DFT results

Calculations on GaSb (space group Pa-3) with r²SCAN (remark: without LO-TO splitting) yield a maximum zone-center phonon frequency (no LO-TO splitting) of 205 1/cm. In experiments on GaSb (zinc blende, F-43m), the highest zone-centre phonon is 225.6 cm⁻¹ (Raman scattering).
With r2SCAN+D3(BJ), we obtain for HfZrSe2Te2 (space group Cm) (+3% biaxial strain in the (100) plane) (remark: without LO-TO splitting) a maximum zone-center phonon frequency (no LO-TO splitting) of 213 1/cm.
With r²SCAN, we obtain for D019 Fe₃Ga (remark: without LO-TO splitting) a maximum zone-center phonon frequency (no LO-TO splitting) of 306 1/cm.
With r²SCAN, we obtain for CaCd₂ZnS₄ (space group R3m) (remark: without LO-TO splitting) a maximum zone-center phonon frequency (no LO-TO splitting) of 344 1/cm.
Calculations on LiOsF₆ (space group P312) with PBEsol+U (remark: without LO-TO splitting) yield a maximum zone-center phonon frequency (no LO-TO splitting) of 663 1/cm.
With r²SCAN, we obtain for Li₂AuCu₃ (space group P4/mmm) (remark: without LO-TO splitting) a maximum zone-center phonon frequency (no LO-TO splitting) of 441 1/cm.
Calculations on Ca2RuNiGe2 (space group P-4m2) with PET-OMat-S (machine-learned potential) (remark: without LO-TO splitting) yield a maximum zone-center phonon frequency (no LO-TO splitting) of 251 1/cm.
With PET-MAD-S 1.6 (machine-learned potential), we obtain for BaAg₂Br₈ (space group I422) (+1% uniaxial deformation along [110]) (remark: doubtful: it relaxed to a cell whose proportions differ from the given one's by over 8%; without LO-TO splitting) a maximum zone-center phonon frequency (no LO-TO splitting) of 247 1/cm.
Calculations on AlSc₄InN₆ (space group P3m1) with PET-OMAD-S (machine-learned potential) (remark: without LO-TO splitting) yield a maximum zone-center phonon frequency (no LO-TO splitting) of 662 1/cm.
Calculations on In₄GeSb₂Te (space group I-42m) with GGA-PBEsol (remark: without LO-TO splitting) yield a maximum zone-center phonon frequency (no LO-TO splitting) of 224 1/cm.
Calculations on PbSiGe₆ (space group I-4) (+3% (001) biaxial strain, out-of-plane dimension fixed) with GGA-PBEsol (remark: without LO-TO splitting) yield a maximum zone-center phonon frequency (no LO-TO splitting) of 324 1/cm.
With r²SCAN, we obtain for scandium monotelluride (space group P6₃/mmc) (remark: without LO-TO splitting) a maximum zone-center phonon frequency (no LO-TO splitting) of 218 1/cm.
Calculations on Sc₂GaN₃ (space group I4/mmm) with GGA-PBEsol (remark: without LO-TO splitting) yield a maximum zone-center phonon frequency (no LO-TO splitting) of 648 1/cm.
Calculations on SrBi2HfO6 (space group R3) (at 3 GPa) with SevenNet-l3i5 (machine-learned potential) (remark: without LO-TO splitting) yield a maximum zone-center phonon frequency (no LO-TO splitting) of 612 1/cm.
With GGA-PBEsol, we obtain for Ga₅AlN₂P₄ (space group P3m1) (+0.8% (11-20) biaxial strain) (remark: without LO-TO splitting) a maximum zone-center phonon frequency (no LO-TO splitting) of 610 1/cm.
Calculations on ZrTiCo₂Cu₂In₂ (space group P-4m2) (+1.6% (110) biaxial strain, out-of-plane dimension fixed) with r²SCAN (remark: without LO-TO splitting) yield a maximum zone-center phonon frequency (no LO-TO splitting) of 228 1/cm.
Calculations on BeCdO2 (space group I-42d) with r²SCAN (remark: without LO-TO splitting) yield a maximum zone-center phonon frequency (no LO-TO splitting) of 700 1/cm.
With HSE06, we obtain for ordered Hf₀.₅Zr₁.₅In (space group P-3m1) (remark: without LO-TO splitting) a maximum zone-center phonon frequency (no LO-TO splitting) of 211 1/cm.
With GGA-PBEsol, we obtain for Ga₄NAs₂P (space group I-42m) (remark: without LO-TO splitting) a maximum zone-center phonon frequency (no LO-TO splitting) of 515 1/cm.
With PET-OMat-S (machine-learned potential), we obtain for Cr2Ta2C3 (space group C2/m) (remark: without LO-TO splitting) a maximum zone-center phonon frequency (no LO-TO splitting) of 732 1/cm.
Calculations on LaNiAs (space group P6₃/mmc) with SevenNet-l3i5 (machine-learned potential) (remark: without LO-TO splitting) yield a maximum zone-center phonon frequency (no LO-TO splitting) of 191 1/cm.
Calculations on CaCP₂ (space group R-3m) with GGA-PBEsol (remark: without LO-TO splitting) yield a maximum zone-center phonon frequency (no LO-TO splitting) of 1283 1/cm.
With GGA-PBEsol, we obtain for ramsdellite titania (+2.4% (100) biaxial strain) (remark: without LO-TO splitting) a maximum zone-center phonon frequency (no LO-TO splitting) of 814 1/cm. Experiment gives unstrained TiO2 (rutile, P42/mnm) a highest zone-centre phonon of 826 cm⁻¹ (B2g, highest Raman-active mode).
Calculations on In₄GaAs₄Sb (space group R3m) with r²SCAN (remark: without LO-TO splitting) yield a maximum zone-center phonon frequency (no LO-TO splitting) of 248 1/cm.
Calculations on Hf₃SnSe₅Te₃ (space group P3m1) with r2SCAN+rVV10 (remark: without LO-TO splitting) yield a maximum zone-center phonon frequency (no LO-TO splitting) of 227 1/cm.
With HSE06, we obtain for YAlO3 (space group P21/m) (remark: without LO-TO splitting) a maximum zone-center phonon frequency (no LO-TO splitting) of 788 1/cm.
Calculations on WO3 (space group Pbcn) (at 12 GPa) with GGA-PBEsol (remark: without LO-TO splitting) yield a maximum zone-center phonon frequency (no LO-TO splitting) of 1081 1/cm.
With MEAM (force field), we obtain for V₄Ni (space group C2/m) (+3% (001) biaxial strain, out-of-plane dimension fixed) (remark: without LO-TO splitting) a maximum zone-center phonon frequency (no LO-TO splitting) of 272 1/cm.
Calculations on Nb₃Ge₅As (space group C2) with GGA-PBEsol (remark: without LO-TO splitting) yield a maximum zone-center phonon frequency (no LO-TO splitting) of 266 1/cm.
Calculations on Ga4P3As (space group R3m) with r²SCAN (remark: without LO-TO splitting) yield a maximum zone-center phonon frequency (no LO-TO splitting) of 382 1/cm.
With r²SCAN, we obtain for Cs₂SrCdCl₆ (space group Fm-3m) (+0.8% (110) biaxial strain) (remark: without LO-TO splitting) a maximum zone-center phonon frequency (no LO-TO splitting) of 279 1/cm.
With PET-OMat-S (machine-learned potential), we obtain for LaFeGa₅ (space group P4/mmm) (remark: not the ground state; without LO-TO splitting) a maximum zone-center phonon frequency (no LO-TO splitting) of 233 1/cm.